Simulation summary

We ran DFT-HSE06 on a neutral O vacancy (next to 1 Co, 1 Ge and 2 Mg) in MgCoGeO4 (Imma) (28-atom cell) and found that its theoretical max. energy gap near EF is 2.301 eV, its theoretical electronic gap between occupied and empty levels is 2.301 eV, its total spin magnetic moment of the cell is 0.000 Bohr magnetons and its largest atomic spin magnetic moment is 2.497 Bohr magnetons.

When neutral copper at an interstitial site in monoclinic GeSi2N4 (Cc, no. 9) (calculated in a cell of 28 atoms) is calculated with AM05, the theoretical max. energy gap near EF is 2.286 eV and the theoretical electronic gap between occupied and empty levels is 0.000 eV.

When antimony on the sulfur site in a sheet of WSSe (1/12 substitution) is calculated with DFT-PBE (remark: doubtful: the moment doesn't fit the electron count, so bands are partly filled on this k-mesh), the theoretical max. energy gap near EF is 1.491 eV and the theoretical electronic gap between occupied and empty levels is 0.000 eV.

When monoclinic Sr4AlTaO8 (C2/m, no. 12) is calculated with DFT-r2SCAN, the theoretical max. energy gap near EF is 3.484 eV and the theoretical electronic gap between occupied and empty levels is 3.484 eV.

We ran DFT-r2SCAN on selenium on the chlorine site (next to 1 Ag and 5 Li) in tetragonal Li4AgCl5 (I4/mmm, no. 139) (doped with 20% selenium) (remark: doubtful) and found that its theoretical max. energy gap near EF is 2.093 eV.

When Cd2STe (P3m1) (under +3% of biaxial strain in the (0001) plane (on the ordered crystal's own axes)) is calculated with rev-vdW-DF2, the theoretical max. energy gap near EF is 0.253 eV and the theoretical electronic gap between occupied and empty levels is 0.000 eV.

When trigonal HfSSe (P-3m1, no. 164) is calculated with HSE06@PBE, the theoretical max. energy gap near EF is 0.946 eV and the theoretical electronic gap between occupied and empty levels is 0.946 eV.

We ran RPBE on a neutral gallium monovacancy in rhombohedral ZnScGaO4 (R3m, no. 160) (calculated in a cell of 28 atoms) and found that its theoretical max. energy gap near EF is 2.812 eV and its theoretical electronic gap between occupied and empty levels is 0.000 eV.

When silicon on the gallium site in GaN (1/18 substitution) is calculated with mBJ, the theoretical max. energy gap near EF is 3.017 eV and the theoretical electronic gap between occupied and empty levels is 0.000 eV. Experimentally, undoped GaN (P63mc) has a band gap of 3.3 eV (0 K, direct).

When sulfur on the chlorine site in hydrophilite (CaCl2) (doped with 25% sulfur) is calculated with DFT-PBEsol, the theoretical max. energy gap near EF is 3.344 eV and the theoretical electronic gap between occupied and empty levels is 0.368 eV. Measurements on undoped CaCl2 (Pnnm) find a band gap of 10.5 eV (single crystal, XPS and quantum yield).

When orthorhombic Y4Sc8In4CN15 (Fmm2, no. 42) is calculated with DFT-HSE06, the theoretical max. energy gap near EF is 1.177 eV and the theoretical electronic gap between occupied and empty levels is 0.000 eV.

When a neutral oxygen monovacancy (next to 3 Si) in orthorhombic SnSi3O8 (Cmmm, no. 65) (calculated in a cell of 24 atoms) is calculated with PBEsol+D3, the theoretical max. energy gap near EF is 1.975 eV and the theoretical electronic gap between occupied and empty levels is 1.975 eV.

We ran rev-vdW-DF2 on a neutral thorium monovacancy in zircon-type ThSiO4 (calculated in a cell of 36 atoms) and found that its theoretical max. energy gap near EF is 4.788 eV and its theoretical electronic gap between occupied and empty levels is 0.000 eV.

When strontium on the barium site in cubic BaSnO3 (1/7 substitution) is calculated with r2SCAN+D3(BJ), the theoretical max. energy gap near EF is 1.517 eV and the theoretical electronic gap between occupied and empty levels is 1.517 eV. Experiment gives undoped BaSnO3 (cubic perovskite, Pm-3m) a band gap of 2.99 eV (single crystal, 300 K, optical absorption).

When neutral interstitial oxygen in monoclinic GaAlO3 (Cm, no. 8) (calculated in a cell of 30 atoms) is calculated with DFT-PBEsol, the theoretical max. energy gap near EF is 3.198 eV and the theoretical electronic gap between occupied and empty levels is 3.198 eV. Experiment gives GaAlO3 (alloy, R-3c) a band gap of 6.45 eV (film, XPS energy-loss onset).

When Ge5SiN8 (Pm) is calculated with DFT (LDA), the theoretical max. energy gap near EF is 2.676 eV and the theoretical electronic gap between occupied and empty levels is 2.676 eV.

We ran PBE0 on cadmium on the aluminum site in rhombohedral LaYAl2O6 (R32, no. 155) (1/8 substitution) (remark: doubtful: the cell's symmetry or starting geometry may have kept it from a lower structure) and found that its theoretical max. energy gap near EF is 5.811 eV, its theoretical electronic gap between occupied and empty levels is 0.000 eV and its largest atomic spin magnetic moment is 0.123 Bohr magnetons.

When orthorhombic W3MoS4Se4 (Pmm2, no. 25) is calculated with DFT-HSE06, the theoretical max. energy gap near EF is 1.270 eV and the theoretical electronic gap between occupied and empty levels is 1.270 eV.

When titanium on the vanadium site in tetragonal LuVS4 (I41/amd, no. 141) (1/6 substitution) is calculated with DFT-PBEsol, the theoretical max. energy gap near EF is 0.602 eV and the theoretical electronic gap between occupied and empty levels is 0.000 eV.

When a neutral bismuth monovacancy in rhombohedral BiFeO3 (R3c, no. 161) (calculated in a cell of 30 atoms) is calculated with HSEsol, the theoretical max. energy gap near EF is 0.609 eV, the theoretical electronic gap between occupied and empty levels is 0.000 eV, the total spin magnetic moment of the cell is 1 Bohr magnetons and the largest atomic spin magnetic moment is 4.112 Bohr magnetons.

We ran DFT-PBE on fluorine on the oxygen site (site 1 of 4) in trigonal Mg4TiSiO8 (P3m1, no. 156) (doped with 12.5% fluorine) and found that its theoretical max. energy gap near EF is 4.302 eV and its theoretical electronic gap between occupied and empty levels is 0.000 eV.

We ran rSCAN on AlBN2 (R3m) and found that its theoretical max. energy gap near EF is 3.813 eV and its theoretical electronic gap between occupied and empty levels is 3.813 eV.

When Si substituting for Al (site 3 of 3) in Al7Te10 (R32) (1 in 14) is calculated with PBEsol0 (remark: doubtful), the theoretical max. energy gap near EF is 1.277 eV.

We ran PBEsol+D3(BJ) on a neutral H interstitial in Sn3GeO8 (Pmmm) (24-atom cell) and found that its theoretical max. energy gap near EF is 0.991 eV and its theoretical electronic gap between occupied and empty levels is 0.000 eV.

When a neutral oxygen monovacancy (next to 2 Nb) in tetragonal K2TaNbO6 (P4/mmm, no. 123) (calculated in a cell of 30 atoms) is calculated with DFT-PBEsol, the theoretical max. energy gap near EF is 1.810 eV and the theoretical electronic gap between occupied and empty levels is 0.000 eV. As measured, undoped KTa0.5Nb0.5O3 (alloy) has a band gap of 3.6 eV.

When aluminum on the tin site in cubic Ba2ZrSnO6 (Fm-3m, no. 225) (1/4 substitution) is calculated with DFT-PBEsol, the theoretical max. energy gap near EF is 4.157 eV and the theoretical electronic gap between occupied and empty levels is 0.000 eV. In experiments on undoped BaZr0.5Sn0.5O3 (alloy, Pm-3m), the band gap is 4.2 eV (UV-vis diffuse reflectance at room temperature).

When neutral antisite indium on the zinc sublattice in tetragonal ZnIn2Se4 (I-4, no. 82) (calculated in a cell of 35 atoms) is calculated with MS2, the theoretical max. energy gap near EF is 1.230 eV and the theoretical electronic gap between occupied and empty levels is 0.000 eV. As measured, undoped ZnIn2Se4 (defect chalcopyrite, I-4) has a band gap of 1.82 eV (298 K).

We ran DFT-r2SCAN on arsenic on the oxygen site (site 3 of 3) in orthorhombic Ge3SiO8 (Cmmm, no. 65) (1/16 substitution) and found that its theoretical max. energy gap near EF is 0.906 eV and its theoretical electronic gap between occupied and empty levels is 0.906 eV.

We ran HSE06@PBE on a neutral selenium monovacancy in trigonal Cd3S2Se (P3m1, no. 156) (calculated in a cell of 24 atoms) and found that its theoretical max. energy gap near EF is 1.485 eV and its theoretical electronic gap between occupied and empty levels is 1.485 eV.

When hexagonal Ti3Si3N8 (P-6, no. 174) is calculated with DFT-HSE06, the theoretical max. energy gap near EF is 3.046 eV and the theoretical electronic gap between occupied and empty levels is 3.046 eV.

We ran DFT-PBEsol on Ga3AlN4 (P3m1) and found that its theoretical max. energy gap near EF is 2.294 eV and its theoretical electronic gap between occupied and empty levels is 2.294 eV. In experiments on Al0.25Ga0.75N (alloy), the optical gap is 4.2 eV (film, nanostructure, 10 K, approximate absorption edge, waveguide layer in GaN quantum dot heterostructure, photoluminescence excitation).

We ran DFT-PBEsol on a neutral Ga vacancy in InGaO3 (R3c) (40-atom cell) and found that its theoretical max. energy gap near EF is 1.721 eV and its theoretical electronic gap between occupied and empty levels is 0.000 eV. Experiment gives undoped InGaO3 (β-Ga2O3 type, C2/m) a band gap of 3.3 eV (approximate).